Simulation summary

Formula, Space group, Case, measured, Method, Remark, Result
barium iridium platinum oxide BaIrPtO6, P312, -, -, mTASK, -, highest spin magnetic moment among all atomic sites 1.442 μB
Heusler MnCo2Si, Fm-3m, -, "formation enthalpy = -169 kJ/mol, or -0.439 eV per atom (at 298 K, by direct synthesis calorimetry)", SevenNet-0 (machine-learned potential), -, formation energy per atom -0.45 eV/atom
CdHg2Zn3Se6, Pmm2, -, -, HSE06, -, theoretical smallest direct gap 1.162 eV; optical transition energy (median) 5.834 eV
C15 NbCo2, -, -1.2% [111] uniaxial strain, -, LDA, -, density of states within about 0.2 eV of the Fermi energy 1.577 states/eV per atom
HfZrGe2O8, P-42m, -, -, PBEsol, -, optical transition energy (median) 7.567 eV
Y-Fe-Ga compound YFeGa, P4/nmm, -, -, MS0, "doubtful: a missing or small moment may come from starting with too little spin, or none", formation energy per atom -0.35 eV/atom
CH4N2O, Pnma, P = 4 GPa, -, LDA, -, V/N 6.4 Å^3/atom
Ir2RhSe8, P-1, -, -, r2SCAN, -, formation energy per atom -0.39 eV/atom
Pt-Cu-Al compound PtCu3Al6, P3m1, +1.2% (0001) biaxial strain, -, BEEF-vdW, -, density of states within about 0.2 eV of the Fermi energy 0.309 states/eV per atom; strain energy per atom 3.081 meV atom⁻¹; average in-plane stress (tensile positive) 2.570 GPa
uranium vanadium oxide UV2O6, C2/m, -, -, MACE-MPA-0 (machine-learned potential), without LO-TO splitting, top zone-centre optical mode 604 1/cm
rubidium potassium lead antimonide RbKPb2Sb2, P3m1, -, -, PET-MAD-S 1.6 (machine-learned potential), -, "stiffness matrix element C44 15.02 GPa; Poisson's ratio (Hill) 0.244; speed of sound (longitudinal, polycrystalline) 2.592 km s⁻¹; vt (polycrystal) 1.509 km s⁻¹; θD from elastic constants 146.5 K"
CoAl2TeO8, Cmmm, -, -, HSE06, -, lattice constant a 6.107 Å; length of lattice vector b 6.358 Å; lattice parameter c 5.774 Å; mass density 5.458 g cm⁻³; avg. NN distance rNN 1.867 Å
D022 VPt3, I4/mmm, -, volume = 14.58 Å³/atom (diffraction), LDA, -, V/N 14.1 Å^3/atom
C16H6S6, C2/c, -, "volume = 12.73 Å³/atom (160 K, diffraction)", r2SCAN+D3(BJ)-ATM, -, V/N 12.7 Å^3/atom
silver aluminum sulfide Ag3AlS4, Amm2, -, -, PET-OMat-S (machine-learned potential), -, total-energy difference E − E(ordered I-42m) 13.15 meV atom⁻¹
lanthanum bismuth telluride La4Bi3Te, P2/c, -, -, r2SCAN, -, V/N 36.3 Å^3/atom